TaV (Cmmm), (100) facet, film thickness 6.4 Å
functional: GGA-PBEsol
electronic DOS in a window of about ±0.2 eV centered on the Fermi energy: 1.648 states/eV per atom

lutetium nickel borocarbide (LuNi2B2C) (I4/mmm), (100) facet, film thickness 3.5 Å
functional: r²SCAN
WF: 4.57 eV

InGa3Sb4 (P-43m), neutral Li interstitial, 32-atom cell, from the pure elements
functional: PBE+D3(BJ)
remark: doubtful: it includes the strain energy of another functional's geometry
formation energy E_f: -0.70 eV

NiAs-type RhBi
functional: PW91
electronic DOS in a window of about ±0.2 eV centered on the Fermi energy: 0.649 states/eV per atom
average electron speed at the Fermi level: 6.042 10⁵ m/s

AlIn (P4/mmm)
functional: GGA-PBE
ρ: 5.308 g/cm^3
mean nearest-neighbour (NN) spacing: 3.076 Å
Al–neighbour distance averaged over the 12 closest atoms: 3.157 Å
In–neighbour distance averaged over the 12 closest atoms: 3.157 Å

Ge2BiSb3Te8 (Pm), neutral native germanium interstitial (Ge_i), relative to the pure elements, supercell of 28 atoms
functional: GGA-PBEsol
formation energy E_f: 1.12 eV

YSc3InN5 (Imm2), (010) surface, 6.9 Å film
functional: r²SCAN
E_vac − E_CBM: 2.74 eV

zinc-blende ZnS, (110) facet, film thickness 7.6 Å
functional: r²SCAN
E_vac − E_CBM: 3.30 eV
measured: electron affinity 3.8 eV ((110) face, photoemission ionisation energy minus band gap)

HfTaN2 (Amm2)
functional: GGA-PBEsol
electronic DOS in a window of about ±0.4 eV centered on the Fermi energy: 0.321 states/eV per atom

HfNb2 (P-3m1), manganese replacing hafnium (Mn_Hf), doped with 8.33% manganese
functional: GGA-PBEsol
unit cell dimension a: 4.686 Å
length of lattice vector c: 5.796 Å
average nearest-neighbor distance at the 14-coordinate dopant site: 2.983 Å
volumetric strain based on volume per atom: -1.506 %

CoNi2Al3 (P-3m1), neutral Ni-on-Al antisite (next to 2 Co and 6 Ni), 36-atom cell
functional: GGA-PBEsol
average outward breathing displacement of the defect's nearest neighbours: 0.012 Å
greatest distance moved by any host atom: 0.049 Å

Cd4TeS3 (P-43m)
functional: GGA-PBEsol
B0: 55 GPa